Calculated properties

CaPdSi (space group P4/nmm) was studied in MACE-MPA-0 (machine-learned potential), where its bulk modulus equals 70 GPa. Within HSE06, Sr3GeN3 (space group R-3) is found to have a computed band gap of 0.8 eV. Within PBEsol+DMFT, VS2 (space group R-3m) (+1.6% equibiaxial strain in (0001), other strain components zero) is found to have a computed band gap of 0.0 eV. c-BAs (biaxial ε∥ = -1%, (110) plane) was studied in HSE06, where its computed smallest direct gap equals 4.035 eV, its energy relative to the unstrained cell equals 3.341 meV/atom and its mean in-plane stress, positive in tension equals -3.935 GPa. In the lab, unstrained BAs (zinc blende, F-43m) shows a smallest direct gap of 4.12 eV (300 K, spectroscopic ellipsometry). LiCd2GaS4 (space group I-42m) was studied in LDA, where its computed smallest direct gap equals 1.915 eV. Within PBEsol, NaGaGe (space group P63/mmc) is found to have a mean electron effective mass of 0.31 electron masses. LaPtAs (space group I41md) (biaxial ε∥ = +1.5%, (110) plane) was studied in r2SCAN, where its volume equals 23 Å³ per atom. Within PBEsol, SrYAu2Ga2 (space group P-3m1) is found to have a lowest optical phonon at the zone centre (negative if imaginary) of 68.11 cm⁻¹, a resistivity from phonons at 300 K (in the basal plane) of 24.81 μΩ cm, a resistivity from phonons at 300 K (along c) of 32.00 μΩ cm, an electron-phonon coupling constant λ of 0.365 and an electrons' mean free path at 300 K of 6.633 nm. BaPdGe2 (space group R-3m) was studied in PET-OMat-S (machine-learned potential), where its volume equals 25 Å³ per atom. Within PBEsol, Li2BeSnS4 (space group I-4) (cell parameters taken from Li2BeSnSe4) (remark: without LO-TO splitting) is found to have a highest zone-center phonon frequency of 441 cm⁻¹. Within HSE06, Ba2CuAgO8 (space group P1) is found to have a density of 5.191 g/cm³, a mean distance to the nearest neighbour of 1.786 Å, a lattice constant a of 4.755 Å, a lattice constant b of 6.112 Å, a mean distance from Cu to its 4 nearest neighbours of 1.842 Å and a mean distance from Ag to its 4 nearest neighbours of 1.998 Å. Pd5Ag3 (space group Cmmm) (+1.6% [010] uniaxial strain) was studied in r2SCAN, where its density of states within about 0.2 eV of the Fermi level equals 0.721 states/eV per atom, its energy relative to the unstrained cell equals 0.850 meV/atom and its uniaxial stress, positive in tension equals 1.319 GPa. CuO2F6 (space group P-1) (external pressure of 1 GPa) was studied in HSE06+D3(BJ), where its largest spin moment on one atom equals 0.313 μB. Within HSE06, MgTiCuZn (space group F-43m) (at 5 GPa) is found to have a computed band gap of 0.0 eV. Within MACE-MPA-0 (machine-learned potential), L11 PtCu (space group R-3m) is found to have a formation energy of -0.2 eV per atom. Within GW (G₀W₀@r2SCAN), SnGe2Te6 (space group C2/c) is found to have a computed smallest direct gap of 1.446 eV. Within r2SCAN, V2AlC (space group R3m) is found to have a volume of 12 Å³ per atom. Sn3Ge2CPb2 (space group R3m) was studied in rev-vdW-DF2 (remark: doubtful: the cell and its end members may not have kept one structure), where its energy of mixing from Sn3Ge3Pb2 and Sn3C3Pb2 in the R3m structure equals 151.3 meV/atom. Within r2SCAN, hexagonal Be3N2 is found to have a computed smallest direct gap of 5.446 eV. Experimentally, Be3N2 (Ia-3) has a band gap of 3.8 eV (film, ellipsometry). Within r2SCAN, InAlBP3 (space group Cm) (cell parameters taken from InAlBAs3) is found to have a mean distance to the nearest neighbour of 2.233 Å. Within r2SCAN, MgHg4Se2Te3 (space group I-4m2) is found to have a density of 6.938 g/cm³, a mean distance to the nearest neighbour of 2.744 Å, a lattice constant a of 4.550 Å, a lattice constant c of 31.62 Å and a mean distance from the Mg site to its 4 nearest neighbours of 2.785 Å. SrScPt2Ga2 (space group P-3m1) was studied in r2SCAN, where its resistivity at 300 K equals 23 μΩ cm. K2CdSnS4 (space group I-42m) was studied in TASK, where its mean electron effective mass equals 0.80 electron masses. ordered Hf0.5Ti0.5Ru (space group Fm-3m) (biaxial ε∥ = -1.2%, (001) plane) was studied in HSE06 (remark: without LO-TO splitting), where its highest zone-center phonon frequency equals 247 cm⁻¹.